According to r²SCAN, the LaSnBi (151) surface [Cmcm] has a work function of 3.6 eV.

At the PBEsol level, ZrSnO4 [Cmmm] shows a shear modulus of 91 GPa and a Young's modulus of 237 GPa.

According to r²SCAN, Hf4ZrAl3C7 [P6_3/mmc] has an energy of formation of -0.8 eV/atom.

At the PBEsol, from the optical spectrum level, LuMgHf2N4 [Imma] (wavelength: 633, thickness: 10) shows a plasma energy of the free electrons of 5.00 eV.

According to r²SCAN, Be3As2 [P-1] has a shear modulus of 64 GPa and a Young's modulus of 153 GPa.

At the r²SCAN level, AlWO4 [C2/m] (temperature: 300) shows a lattice thermal conductivity along c at 300 K by the Boltzmann equation in r2SCAN of 27.73 W/(m K).

At the HSE06 level, As2TeO8 [Cc] shows a calculated least direct gap of 3.52 eV.

According to r²SCAN+rVV10, LiGaTe2 [Pna2_1] has a bulk modulus of 31 GPa.

According to r²SCAN+rVV10, LiTiPtTl [F-43m] has a density of 11.71 g/cm³, an energy above competing phases of 122 meV/atom and a cohesive energy of 4.26 eV/atom.

At the r²SCAN level, BeAl4Te7 [C2] shows a volume of 31 Å³/atom.

According to r²SCAN+U, KNaNi2O4 [P1] has a volume of 14 Å³/atom.

According to r²SCAN+rVV10, AlN [Fm-3m] has a lattice thermal conductivity in its best direction at 300 K by the Boltzmann equation in r2SCAN of 79.38 W/(m K).

According to r²SCAN, at 300 K with vibrations, Hf3Ir4Al [P4/mmm] has a volume at 300 K with vibrations by r2SCAN of 16.48 Å³ per atom.

At the r²SCAN level, Mg4Cu4InSn3 [P-43m] shows a shear modulus of 39 GPa and a Young's modulus of 98 GPa.

At the r²SCAN, from the optical spectrum level, Ba2Pd [R-3m] shows a plasma energy of the free electrons of 2.37 eV.

According to HSE06 with spin-orbit coupling, CaHfO3 [R3c] has an excess of the least direct gap over the band gap with spin-orbit coupling in HSE06 of 0.02 eV and a valley splitting of the valence edge in HSE06 of 0.000 meV.

At the r²SCAN level, the SrLa2Si2S2 (10-14) surface [R-3m] shows a work function of 3.1 eV.

According to r²SCAN, Si3P4 [C2/m] has an energy of formation of -0.1 eV/atom.

When AgCrO2 (R-3m) is measured, the volume is 11.90 Å³/atom (diffraction). At the r²SCAN level, 3R-AgCrO2 shows a volume of 12 Å³/atom.

According to PBEsol, with HSE06's band energies, LiNbO3-type ZnGeO3 [R3c] (carriers: electrons) has an acoustic phonons' share of the electrons' resistance, to the nearest 5% of 5 % and an electrons' density-of-states mass on HSE06's bands of 0.27 mₑ.

According to r²SCAN+rVV10, the (110) surface of Cu3GeS4 [I-42m] has a surface energy of 0.8 J/m2.

According to ensemble Monte Carlo (on r²SCAN's valleys corrected by HSE06), LiIn2AsS2 [I-4m2] (bands: hse06, direction: fastest, kelvin: 300, field: 100, length: 50) has a mean velocity of electrons over their first 50 nm at 100 kV/cm of 2.85 10⁷ cm/s and an electron mobility along the field by Monte Carlo of 740 cm²/(V s).

At the r²SCAN+rVV10 level, chalcopyrite-type ZnSnSb2 shows a least Grüneisen parameter of a zone-centre line above 50 cm⁻¹ of -0.43, a highest zone-centre line's Grüneisen parameter of 1.79, a highest Raman-active line's slope with pressure of 7.33 cm⁻¹ per GPa, a highest zone-centre line's slope with pressure of 7.33 cm⁻¹ per GPa, a highest vibration at Γ, without the longitudinal shift of 205 cm⁻¹ and a bulk modulus under hydrostatic pressure of 50 GPa.

At the r²SCAN level, ordered ScSe0.5S0.5 [R3m] shows a transmittance of daylight through a film 10 nm thick of 54 %, a plasmonic quality −ε1/ε2 at 633 nm of 0.63, a reflectance at 633 nm of 56 %, a contrast of the reflectance between polarisations at 633 nm of 9 points, a mean ε2 of the transitions between bands from 800 to 2500 nm of 37.5 and a mean absorption of a small sphere in water from 700 to 1350 nm of 6.6 μm² per μm³.